Experiment gives GaAl2N3 (alloy, P63mc) a band gap of 4.87 eV (film, optical transmittance and reflectance). HSE03 gives Hg_Ga in gallium aluminum nitride GaAl₂N₃ (P3m1) (1 in 4) a calculated maximum bandgap in the neighbourhood of the Fermi energy of 1.975 eV, a calculated E_gap (HOMO-LUMO) of 0.000 eV, a net spin magnetisation per cell of 1 Bohr magnetons and a max. atomic spin moment ms of 0.243 Bohr magnetons.
PBEsol predicts that AgPtGa₈ intermetallic (C222) has a ρ of 8.020 g/cm3, a mean nearest-neighbor separation of 2.600 angstrom, a cell parameter a of 5.484 angstrom, a cell parameter along the b axis of 11.67 angstrom, a unit cell dimension c of 5.571 angstrom and an average distance from Pt to its 8 nearest neighbors of 2.597 angstrom.
PBEsol gives a (0 0 1) slab of rock-salt hafnium(III) nitride (11.2 Å film) a N(E) within ~0.2 eV of EF of 0.317 states/eV per atom.
SevenNet-l3i5+D3(BJ) (machine-learned potential) predicts that Si_P in BP (boron monophosphide) (I4̄m2) (under +1.6% of biaxial strain in the (001) plane, 1 in 16) has a ΔE_sub of 1.0 eV.
PET-OMat-S (machine-learned potential) gives a neutral Ni-on-Pt antisite in PtNi2 (P-3m1) (27-atom cell, Pt-rich) a formation energy of 0.0 eV.
r2SCAN+D3(BJ)-ATM gives Vac_Te⁰ in a sheet of TiSTe (under +3% of biaxial strain in its plane, 36-atom cell) a N(E) within ~0.4 eV of EF of 0.372 states/eV per atom, a DOS spin polarization near EF of 35.31 %, a net spin magnetisation per cell of 2.009 Bohr magnetons and a max. atomic spin moment ms of 0.248 Bohr magnetons.
PET-OMAD-S (machine-learned potential) gives the tantalum tungsten oxide Ta₃WO₈ (C2/m) an isotropic shear modulus μ (Hill approximation) of 110.3 GPa, an aggregate Young's modulus Y (VRH) of 291.1 GPa and a highest Γ-point phonon frequency of the simulation cell of 720.0 cm^-1.
LDA predicts that a (1 0 0) slab of Ta₂NbAl₉ intermetallic (C2/m) (13.6 Å film) has a mean nearest-neighbor separation of 2.655 angstrom, a height difference between the highest and lowest nuclei in the film of 11.83 angstrom and a closest atom–atom distance of 2.589 angstrom.
LDA predicts that a sheet of 4Hc-TaSe2 (P63mc) (3 layers) has a N(E) within ~0.2 eV of EF of 0.789 states/eV per atom.
HSE06 predicts that a (0 0 1) slab of rock-salt calcium monosulfide (Fm3̄m) (11.3 Å film) has an E_vac − E_CBM of 2.0 eV.
WC predicts that Vac_Te⁰ in Mg₃SSeTe (P3m1) (54-atom cell) has a calculated maximum bandgap in the neighbourhood of the Fermi energy of 1.370 eV and a calculated E_gap (HOMO-LUMO) of 1.370 eV.
In experiments on AlAs (zincblende, F-43m), the electron affinity is 3.5 eV (298 K). HSE06@PBE predicts that the (11-20) surface of wurtzite AlAs (P63mc) (10.0 Å film) has an E_vac − E_CBM of 3.6 eV.
PBE+D3(BJ) gives a two-dimensional structure of 2H-niobium(IV) sulfide (2 layers) a WF of 6.1 eV.
Measurements on Nb (bcc, Im-3m) find a vacancy formation energy of 2.6 eV (positron annihilation). GFN1-xTB (tight binding) predicts that a neutral Nb vacancy in Nb (Im-3m) (32-atom cell, from the pure elements) has a formation energy of 0.6 eV.
MACE-MPA-0 (machine-learned potential) gives Vac_Si⁰ (site 2 of 2) in SnSi₃O₈ (Cmmm) (24-atom cell, from the pure elements) a formation energy of 12.0 eV.
PBEsol gives a (100)-cut slab of YMnAl intermetallic (about 10 Å thick (on the ordered crystal's own axes)) a net magnetic moment μ of 0.8 μ_B/atom.
PBE gives a (0 1 0) slab of Li₃Zn₂SbO₆ (C2/m) (13.7 Å film) an IP of 5.6 eV.
PBE gives a sheet of WSSe (P-3m1) (1 layer) (remark: doubtful) an IP of 5.7 eV.
PET-OMat-S (machine-learned potential) gives Y₂ScGaAl₂N₆ (C2) an enthalpy of formation of -1.2 eV atom⁻¹.
PBE gives the titanium molybdenum nickel germanide TiMo₂NiGe₈ (Pm) a cell parameter a of 6.586 angstrom, a cell parameter along the b axis of 3.497 angstrom, a unit cell dimension c of 8.486 angstrom, a ρ of 7.498 g/cm3, a mean nearest-neighbor separation of 2.571 angstrom and an angle between the a and c axes of the conventional cell of 94.75 °.
HSE06@PBE predicts that a (010)-cut slab of magnesium zinc oxide MgZnO₂ (about 11 Å thick ({10-10} on the underlying hexagonal axes)) has an IP of 6.7 eV.
In the lab, ZnTe (F-43m) shows a band gap of 2.28 eV (cubic, 300 K, direct). HSE06@PBE predicts that ZnTe (F-43m) has a calculated maximum bandgap in the neighbourhood of the Fermi energy of 2.226 eV and a calculated E_gap (HOMO-LUMO) of 2.226 eV.
HSE06 predicts that Ti₂N₂ClBr (R3m) has a calculated maximum bandgap in the neighbourhood of the Fermi energy of 1.562 eV and a calculated E_gap (HOMO-LUMO) of 1.562 eV.
MACE-MPA-0 (machine-learned potential) gives Sr₄Ti₂TaNbO₁₂ (I4/mmm) an atomic volume of 13 A^3/atom.
MACE-MPA-0 (machine-learned potential) gives a (1 0 0) slab of marcasite-type iron diselenide (Pnnm) (7.0 Å film) a γ_surf of 1.2 J/m^2.
PBEsol gives a neutral Ni vacancy in B20 NiSi (P213) (32-atom cell) an average displacement of first-nearest-neighbor atoms away from the defect site of -0.077 angstrom and a maximum atomic displacement in the host lattice of 0.141 angstrom.
PBE+D3(BJ) gives a sheet of BiNbS2Se2 (Pm) (2 layers) a calculated band-gap energy of 0.2 eV.
As measured, BN (cubic, F-43m) has an electron affinity of -0.3 eV. SCAN predicts that a two-dimensional structure of BN (boron nitride) (P6̄m2) (3 layers) has an E_vac − E_CBM of 1.1 eV.
PW91 predicts that a (112̄0) slab of gallium aluminum phosphide Ga₂AlP₃ (P3m1) (5.7 Å film) has an E_vac − E_CBM of 5.1 eV.
r2SCAN+rVV10 predicts that a (1 0 0) slab of ruthenium carbide RuC₂ (Pmmn) (6.4 Å film) has a calculated band-gap energy of 0.0 eV.
PBEsol gives Fᵢ⁰ in In₄AsN₃ (P4̄3m) (32-atom cell, from the pure elements) a formation energy of -2.4 eV.
PBEsol predicts that TiMoS4 (Pm) has a calculated band-gap energy of 0.0 eV.